Calculations on IrNiFe₆ [Cmmm, no. 65] with r2SCAN yield a volume of 12 Å³ per atom.

Calculations on CoLa₃Ge₂ [Pnma, no. 62] with r2SCAN yield a volume of 26 Å³ per atom.

Calculations on Be₂CdK₂S₄ [C2/m, no. 12] with r2SCAN yield a volume of 21 Å³ per atom.

Calculations on LiCe3Pa3S8 [R-3m] with r2SCAN yield a volume of 24 Å³ per atom.

With r2SCAN+rVV10, we obtain for Cs₃SbS₃ [P2₁3, no. 198] a volume of 38 Å³ per atom.

Calculations on FrMnFeF6 [Imma] with r2SCAN+U yield a volume of 17 Å³ per atom.

With r2SCAN, we obtain for Rb4MgPu3O12 [Im-3m] a volume of 15 Å³ per atom.

Calculations on Al₃RhScY₂Si₂ [Amm2, no. 38] with r2SCAN yield a volume of 19 Å³ per atom.

With r2SCAN, we obtain for AgPt₂Mg₆ [P3̄m1, no. 164] a volume of 18 Å³ per atom.

With r2SCAN+U, we obtain for InNiLiF₆ [P4₂nm, no. 102] a volume of 12 Å³ per atom.

Calculations on AlGa₂La₂ [P4/mbm, no. 127] with r2SCAN yield a volume of 25 Å³ per atom.

With r2SCAN+rVV10, we obtain for C32H34N4O6 [P-1] a volume of 9 Å³ per atom.

Calculations on Na₂FrAsS₄ [I4̄2m, no. 121] with r2SCAN+rVV10 yield a volume of 28 Å³ per atom.

With r2SCAN+rVV10, we obtain for LiSiH₆I [P1, no. 1] a volume of 16 Å³ per atom.

With r2SCAN, we obtain for Li₅Na₃Br₈ [R3̄m, no. 166] a volume of 23 Å³ per atom.

Calculations on Tl2PdI2Cl4 [C2/m] with r2SCAN+rVV10 yield a volume of 30 Å³ per atom.

Calculations on Ce₂HS₂F [P6̄m2, no. 187] with r2SCAN yield a volume of 18 Å³ per atom.

With r2SCAN, we obtain for calcium indium sulfide (CaIn₂S₄) [Cmcm, no. 63] a volume of 22 Å³ per atom. Experimentally, CaIn2S4 (Fd-3m) has a volume of 22.33 Å³/atom (diffraction).

With r2SCAN, we obtain for GaRh₅Ti₆ [Immm, no. 71] a volume of 15 Å³ per atom.

With r2SCAN+rVV10, we obtain for Cu₂LaSr [R3m, no. 160] a volume of 29 Å³ per atom.

With r2SCAN, we obtain for PtIr₂RuLa₆ [R3, no. 146] a volume of 30 Å³ per atom.

Calculations on Co₅Ti₇Zr [Imm2, no. 44] with r2SCAN yield a volume of 15 Å³ per atom.

Calculations on Au₂La₆C [P2₁/c, no. 14] with r2SCAN yield a volume of 30 Å³ per atom.

With r2SCAN+rVV10, we obtain for Hg(CF₃SO₃)₂·2H₂O [P1̄, no. 2] a volume of 12 Å³ per atom. Experiment gives it a volume of 13.02 Å³/atom (295 K, diffraction).